According to DFT (LDA), Pb substituting for Ga in GaAl2P3 (space group P21) (1 in 4) has a calculated widest DOS gap near the Fermi level E$_{F}$ of 0.672 eV and a calculated E$_{gap}$ (HOMO-LUMO) of 0.000 eV. At the PET-MAD-S 1.6 (machine-learned potential) level, orthorhombic Ta$_{5}$Au (space group Cmmm, #65) shows an atomic volume of 18 Å3/atom. According to DFT-PBEsol, the monoclinic VTaO$_{4}$ (001) surface (space group P2$_{1}$/c, #14) (7.5 Å film) has a γ$_{surf}$ of 1.5 J/m². At the DFT-PBEsol level, a neutral iridium vacancy (site 1 of 3) in monoclinic RuIr$_{3}$ (space group C2/m, #12) (32-atom cell, Ir-rich) shows a defect formation enthalpy ΔH$_{f}$ of 2.5 eV. According to DFT-PBEsol, a rhodium dopant on an aluminum site in cubic Pt$_{3}$Al (space group Pm-3m, #221) (1 in 8) has a substitutional energy of 3.5 eV. At the DFT-HSE06 level, tetragonal Ti$_{2}$Ag (space group I4/mmm, #139) shows a density of states N(E) averaged over approximately E$_{F}$ ± 0.4 eV of 0.452 states/eV per atom. When undoped SiC (4H, P63mc) is measured, the band gap is 3.26 eV (below 5 K). At the HISS level, Nb substituting for Si (site 1 of 2) in 4H-SiC (space group P63mc) (1 in 16) shows a calculated widest DOS gap near the Fermi level E$_{F}$ of 2.710 eV, a calculated E$_{gap}$ (HOMO-LUMO) of 0.000 eV, a cell spin magnetic moment of 1 μ_B and a maximum local spin moment of 0.455 μ_B. Experimentally, bulk Cu2GeS3 (Cc) has a band gap of 1.59 eV (exciton photoluminescence). At the DFT-HSE06 level, the (010) surface of Cu2GeS3 (space group Imm2) (22.1 Å film) shows a calculated smallest direct gap of 0.695 eV. At the DFT-HSE06 level, a neutral aluminum vacancy in rhombohedral BaZn$_{2}$Al (space group R-3m, #166) (32-atom cell, from the pure elements) (remark: doubtful: it includes the strain energy of another functional's geometry) shows a defect formation enthalpy ΔH$_{f}$ of 1.0 eV. At the DFT-r2SCAN level, the monoclinic K$_{4}$ThO$_{4}$ (010) surface (space group C2/m, #12) (3.7 Å film) shows a CBM depth below vacuum of 1.0 eV. According to DFT-HSE06, the tetragonal Rh$_{3}$Ni (100) surface (space group I4/mmm, #139) (3.7 Å film) has a calculated band gap of 0.0 eV. According to DFT-PBEsol, full-Heusler MnCo$_{2}$Al has an atomic volume of 11 Å3/atom.